Simulation summary

Within hybrid DFT (HSE06), In4P3As (11-20) [#160] (6.3-Å-thick slab) is found to have a theoretical min. direct gap of 1.495 eV. Within HSEsol+SOC, the (001) surface of BiSO3F [P21/m] (12.9 Å film) is found to have a theoretical min. direct gap of 2.984 eV. AuPS2 [Pm] was studied in HSEsol, where its theoretical min. direct gap equals 1.632 eV. Within DFT (r2SCAN), a (001)-oriented surface of magnesium niobium sulfide MgNb2S4 [#58] (5.0-Å-thick slab) (remark: doubtful: the gap is so narrow that the bands may be crossed or inverted) is found to have a theoretical min. direct gap of 0.034 eV. Within r2SCAN+rVV10, a (110)-oriented surface of thallium lead bromide TlPbBr3 [#63] (12.4-Å-thick slab) is found to have a theoretical min. direct gap of 3.141 eV. Within HSEsol, Tl2HSBr (100) [#11] (6.0-Å-thick slab) is found to have a theoretical min. direct gap of 2.917 eV. Within r2SCAN+rVV10, a free-standing 2D crystal of Pb5S2I6 [#12] (3L) is found to have a theoretical min. direct gap of 2.150 eV. In experiments on bulk Pb5S2I6 (C2/m), the band gap is 1.73 eV (diffuse reflectance). Within DFT (r2SCAN), Cs2Cu2SSe [#38] is found to have a theoretical min. direct gap of 1.792 eV. Within N12-SX, a (001)-oriented surface of rubidium potassium sulfide RbKS [#62] (9.4-Å-thick slab) is found to have a theoretical min. direct gap of 2.324 eV. A (001)-oriented surface of celestine (SrSO4) [#62] (3.4-Å-thick slab) was studied in DFT (r2SCAN), where its theoretical min. direct gap equals 5.271 eV. Within hybrid DFT (HSE06), CaBi2O6 [P-31m] is found to have a theoretical min. direct gap of 3.082 eV and a directional harmonic mean hole mass ⟨1/mh*⟩⁻¹ of 3.862 m_0. Within r2SCAN+SOC, the (10-10) surface of Ba2MgF6 [P-3m1] (5.0 Å film) is found to have a theoretical min. direct gap of 5.521 eV. A free-standing 2D crystal of ScTeI [#59] (2L) was studied in HISS, where its theoretical min. direct gap equals 1.868 eV and its directional harmonic mean hole mass ⟨1/mh*⟩⁻¹ equals 0.269 m_0. A (010)-oriented surface of sodium oxide NaO [#71] (4.8-Å-thick slab) was studied in DFT (LDA), where its theoretical min. direct gap equals 1.593 eV. Within MS-PBEl, the (010) surface of Ba2SbSnP [P21/m] (9.2 Å film) is found to have a theoretical min. direct gap of 1.140 eV. the scandium aluminum nitride ScAlN2 [#156] was studied in hybrid DFT (HSE06), where its theoretical min. direct gap equals 4.361 eV. A (010) thin film of SiS2 (about 12 Å thick, with selenium in place of the outermost sulfur) was studied in HISS, where its theoretical min. direct gap equals 3.653 eV. Cd3ZnSe3Te [#8] was studied in HISS, where its theoretical min. direct gap equals 1.666 eV. Within HSE12s, the tantalum molybdenum rhenium sulfide TaMo3ReS10 [#8] is found to have a theoretical min. direct gap of 0.923 eV and a directional harmonic mean hole mass ⟨1/mh*⟩⁻¹ of 1.213 m_0. Ba2SiO4 (010) [#11] (11.4-Å-thick slab) was studied in hybrid DFT (HSE06), where its theoretical min. direct gap equals 4.797 eV. Within hybrid DFT (HSE06), a (010)-oriented surface of bismuth oxide Bi2O3 [#60] (10.4-Å-thick slab) is found to have a theoretical min. direct gap of 3.571 eV. When bulk Bi2O3 (β, tetragonal, P-421c) is measured, the band gap is 2.58 eV. AlBNP (11-20) [#156] (4.7-Å-thick slab) was studied in hybrid DFT (HSE06), where its theoretical min. direct gap equals 2.434 eV. RbSnCl2I (001) [#11] (8.2-Å-thick slab) was studied in PBEsol+D3(BJ) (remark: doubtful: the cell's symmetry or starting geometry may have kept it from a lower structure), where its theoretical min. direct gap equals 2.226 eV. The (100) surface of Hg5S3Se2 [C2] (14.2 Å film) was studied in DFT (r2SCAN), where its theoretical min. direct gap equals 0.878 eV.